formula	symmetry	system	theory	remark	result	lab value
gadolinium oxide	P4̄m2	-	HSE06 hybrid DFT	-	largest atomic spin magnetic moment 6.842 μB	-
HfO₄Zr	P4̄m2	on the lattice of ZrTiO4	PBE0	-	theoretical min. direct gap 7.032 eV	-
Ag₂Ge₂O₃	R3̄m	at 4.5 GPa	PET-OMAD-S (machine-learned potential)	-	atomic volume 14 Å3/atom	-
silicon ditelluride	Ibam	-	PBE+D3(BJ)	-	lowest optical-branch frequency at the BZ center (negative for an imaginary mode) 51.83 1/cm	-
HfSiO4	P2	-	DFT (PBEsol)	-	theoretical electronic band gap 4.6 eV	HfSiO4 (amorphous): band gap = 6.0 eV
bcc bismuth	-	-	DFT (PBEsol)	-	atomic volume 30 Å3/atom	Bi (R-3m): volume = 35.39 Å³/atom (diffraction)
yttrium thiophosphate	I4̄	-	DFT-LDA	-	atomic volume 21 Å3/atom	YPS4 (I41/acd): volume = 22.47 Å³/atom (diffraction)
MgO₄Zn₃	Amm2	-3.6% biaxial strain in the (010) plane	PBE+D3(BJ)	-	atomic volume 12 Å3/atom	-
vanadium	Im3̄m	-	DFT (PBE)	-	incompressibility 183 GPa	bulk modulus = 155.6 GPa (bcc, 298 K, derived from single-crystal elastic constants)
Mg2CrMoO8	Amm2	-1.5% uniaxial strain along [100]	DFT (PBEsol)	-	d_max from O to its first coordination shell 1.793 Å; avg. transverse strain εT 0.269 %	-
cesium manganese iodide	P6₃/mmc	+3% biaxial strain in the (0001) plane	r2SCAN meta-GGA	-	theoretical electronic band gap 2.9 eV	-
BrClK₂	R3̄m	-	HSE06@PBE	-	theoretical min. direct gap 5.589 eV	-
niobium dioxide	Pa3̄	-	DFT-LDA	-	ΔHf -2.7 eV atom⁻¹	NbO2 (deformed rutile, I41/a): formation enthalpy = -188.9 kcal/mol (298.15 K, third-law analysis of data at 1177-1361 K, equilibrium with Cr)
AgAsClIn	P3m1	-2% biaxial strain in the (0001) plane	DFT-LDA	-	strain energy per atom 6.022 meV per atom; average in-plane normal stress (+ tensile, − compressive) -1.844 GPa	-
Al₂Co₃Pt₃	Fmmm	on the lattice of Co3Au3Al2	DFT (PBEsol)	-	average nearest-neighbor distance 2.666 Å; average distance from the Pt site to its 12 nearest neighbors 2.678 Å	-
InLi₂Pd	F4̄3m	at 5 GPa	r2SCAN meta-GGA	-	theoretical electronic band gap 0.0 eV	-
HgMgS₂	P3m1	-	DFT (PBEsol)	-	density 4.998 g/cm3; average nearest-neighbor distance 2.479 Å; cell parameter a 4.099 Å; unit-cell edge length c 6.599 Å; average distance from the Mg site to its 4 nearest neighbors 2.462 Å	-
silver nitrite	Imm2	+2.4% uniaxial strain along [100], other dimensions held	GW (G₀W₀@PBE)	-	theoretical min. direct gap 3.718 eV	-
AlBN2	P-3m1	-	DFT-LDA	-	theoretical electronic band gap 2.0 eV	-
GeHg₂	I4₁/amd	-	DFT (PBEsol)	-	N(E) within ~0.2 eV of EF 0.450 states/eV per atom	-
HfO₈Ti₃	C2/m	+1.2% biaxial strain in the (001) plane	DFT (PBE)	-	atomic volume 11 Å3/atom	-
Nb₂Se₃Te₅W₂	P3m1	-	BLYP	doubtful: it includes the strain energy of another functional's geometry	ΔHf -0.3 eV atom⁻¹	-
AsIn₂P	P4̄m2	+0.75% uniaxial strain along [001]	DFT (PBEsol)	-	avg. transverse strain εT -0.256 %	-
As₂In₃P	P3m1	-	DFT (PBE)	doubtful	Hill-averaged shear modulus GH 24.50 GPa; VRH Young's modulus 63.45 GPa; elastic constant C11 87.61 GPa; elastic constant C12 38.82 GPa; elastic constant C13 27.73 GPa; elastic constant C33 100.5 GPa	-
rock-salt ZnO	Fm-3m	-0.8% biaxial strain in the (001) plane	RPBE	doubtful	hole conductivity effective mass (directional harmonic mean) 0.790 m0	unstrained ZnO (wurtzite, P63mc): hole mass = 0.59 m_e
V3NbS4Se4	P-6m2	-	PBE+D3(BJ)	-	atomic volume 18 Å3/atom	-
Sr2Cr3MnO8	P21	-	PBE+U	-	largest atomic spin magnetic moment 4.540 μB	-
LiSbSe₂	I4₁/amd	+0.75% biaxial strain in the (100) plane	DFT (PBEsol)	-	atomic volume 23 Å3/atom	-
Au₅PdSn₆	P3̄m1	-	DFT (PBEsol)	-	ΔHf -0.3 eV atom⁻¹	-
Ge3Si3N8	R3	-1.5% biaxial strain in the (0001) plane	DFT (PBEsol)	doubtful	hole conductivity effective mass (directional harmonic mean) 1.264 m0	-
Co₃Ir	Cmmm	-	RPBE	-	N(E) within ~0.2 eV of EF 1.306 states/eV per atom; mean magnitude of the group velocity on the Fermi surface 2.928 10⁵ m/s; spin polarisation near the Fermi level -56.66 %; largest atomic spin magnetic moment 1.873 μB	-
MgO₂Zn	P3m1	+3% biaxial strain in the (0001) plane	DFT (PBE)	-	ε⊥ (normal to the (0001) plane) -3.637 %	-